At the vdW-DF2 level, CaLa2S4 (I-42d) shows a directionally averaged hole effective mass (harmonic mean) of 0.832 mₑ.

At the DFT-r2SCAN level, BaSr2Mn2O6 (I4/mmm) shows a magnetic moment of 0.73 μ_B/atom.

At the DFT-PBE level, Ir2GeSi (P2_1, #4) shows a volume of 14.2 Å^3/atom.

Measurements on Co (cubic close-packed (fcc), nanocrystalline, Fm-3m) find an ordered moment of 1.8 μB (film, 21.6 nm, for Co, 300 K, SQUID magnetometry). At the LDA (VWN) level, fcc cobalt shows a DOS within ~0.2 eV of E_F of 1.178 states/eV per atom, an avg. Fermi velocity v_F of 3.658 10⁵ m/s, a DOS spin polarization near E_F of -69.77 % and a largest local magnetic moment (spin contribution) of 1.594 μ_B.

According to DFT (LDA), MoHf (P-6m2, #187) (remark: doubtful: it includes the strain energy of another functional's geometry) has a formation enthalpy of 0.36 eV/atom.

Measurements on unstrained SiO2 (P42/mnm) find an optical gap of 8.75 eV (single crystal, 290 K, optical absorption threshold). At the HSE06@PBE level, orthorhombic tridymite (silicon dioxide) (C222_1, #20) (+3% [010] uniaxial strain) shows a computed smallest valence-to-conduction band gap at the same k-point of 7.357 eV.

At the EAM (force field) level, Al6WTi (P4/mmm, #123) (remark: doubtful: it relaxed to a cell whose proportions differ from the given one's by over 8%) shows a bulk modulus of 83 GPa.

According to DFT-PBEsol, TiMg2SiO6 (R-3, #148) (R-3 configuration, 0% heteroatomic pairs) has a volume of 9.5 Å^3/atom.

According to DFT-PBEsol, EuGaAl3 (I-4m2) (-1% biaxial strain in the (001) plane) has a (001) out-of-plane strain of 0.850 %.

At the DFT (LDA) level, tetragonal Ruddlesden-Popper Hf2Sr3O7 (-2.4% [110] uniaxial strain) shows a computed energy gap of 3.49 eV.

At the MS2 level, MgCd2CoO4 (R3m) (remark: not the ground state) shows a largest local magnetic moment (spin contribution) of 2.598 μ_B.

According to DFT (LDA), caesium antimonide (Cs3Sb) (Fm-3m, #225) (2 GPa) has a volume of 38.6 Å^3/atom.

According to DFT-r2SCAN, fluorite-type germanium oxide (remark: doubtful) has a DOS within ~0.2 eV of E_F of 0.013 states/eV per atom.

According to DFT-PBEsol, KRbO (P4/nmm, #129) (remark: doubtful: the cell is unstable against strain in DFT) has an elastic stiffness c11 of 33.56 GPa, an elastic stiffness c12 of 7.57 GPa, an elastic stiffness c13 of 16.67 GPa, an elastic stiffness c33 of 51.72 GPa and an elastic stiffness c44 of -35.93 GPa.

Experimentally, unstrained ZrO2 (P42/nmc) has a volume of 11.16 Å³/atom (diffraction). At the MACE-MPA-0 (machine-learned potential) level, tetragonal zirconium oxide (+2% [110] uniaxial strain) shows a volume of 11.9 Å^3/atom.

At the BLYP level, VTi2ZrSi4 (Pmm2, #25) (remark: doubtful: it includes the strain energy of another functional's geometry) shows a formation enthalpy of -0.21 eV/atom.

At the DFT (LDA) level, GaCuSeTe (I2_12_12_1, #24) ((001)-plane biaxial strain: +1%) shows a volume of 23.5 Å^3/atom.

According to DFT-PBE, B3NPAs (P3m1, #156) has a formation enthalpy of -0.03 eV/atom.

According to SevenNet-l3i5 (machine-learned potential), ZnSnMg4O6 (P2/m, #10) has a lowest optical phonon frequency at Γ (imaginary shown as negative) of -96.48 1/cm.

According to DFT-r2SCAN, GaBN2 (Pmm2, #25) (fixed AlBN2 cell) has a computed smallest valence-to-conduction band gap at the same k-point of 2.533 eV.

In the lab, V2O5 (Pmmn) at ambient pressure shows a volume of 12.91 Å³/atom (diffraction). According to DFT-PBE, vanadia (V2O5) (I4/mmm, #139) (8 GPa) has a volume of 14.6 Å^3/atom.

According to GFN1-xTB (tight binding), Ti3ZrO8 (P2/m, #10) (-3% (010) biaxial strain, out-of-plane dimension fixed) has a computed smallest valence-to-conduction band gap at the same k-point of 1.530 eV.

At the DFT-PBEsol level, CrW7N8 (P3m1, #156) shows a computed energy gap of 0.00 eV.

According to PBE0@PBE, In4Se3S (P3m1) (-2% biaxial strain in the (0001) plane) has a computed energy gap of 2.14 eV.

According to modified Tersoff (force field), lonsdaleite silicon (-1% [1-100] uniaxial strain) has a lowest optical phonon frequency at Γ (imaginary shown as negative) of 196.1 1/cm.

At the DFT-PBE level, NiCo3Fe2 (Cm, #8) shows a shortest bond length from Ni to its first coordination sphere of 2.443 Å and a maximum first-shell Ni–neighbour separation r_max of 2.825 Å.

At the DFT-PBE level, Ga4Pd4ZrSr (P4mm, #99) shows a DOS within ~0.2 eV of E_F of 0.590 states/eV per atom.

When unstrained Au2Ti (I4/mmm) is measured, the volume is 16.74 Å³/atom (diffraction). At the MACE-MPA-0 (machine-learned potential) level, Au2Ti (I4/mmm, #139) ((001)-plane biaxial strain: +0.8%) shows a volume of 17.4 Å^3/atom.

In experiments on PbO (P4/nmm), the band gap is 1.9 eV (tetragonal, indirect). At the DFT-HSE06 level, α-PbO (P4/nmm) shows a computed energy gap of 1.94 eV.

At the DFT-PBEsol level, Pt3Cs2S2Se2 (Fmm2, #42) shows a unit-cell parameter a of 6.507 Å, a unit cell dimension b of 11.09 Å, a c of 13.71 Å, a theoretical density of 7.205 g/cm³, an average distance from each atom to its closest neighbor of 2.677 Å and a shortest bond length from Pt to its first coordination sphere of 2.341 Å.

At the DFT-PBEsol level, Zn4CdO5 (Cm, #8) ((001)-plane biaxial strain: +1.6%) (remark: doubtful: the gap is so narrow that the bands may be inverted) shows a directionally averaged hole effective mass (harmonic mean) of 0.155 mₑ.

Experimentally, AgAsO3 (Pca21) has a volume of 13.57 Å³/atom (diffraction). According to DFT-PBE, AgAsO3 (R3m, #160) (remark: doubtful: it relaxed to a cell whose proportions differ from the given one's by over 8%) has a volume of 17.0 Å^3/atom.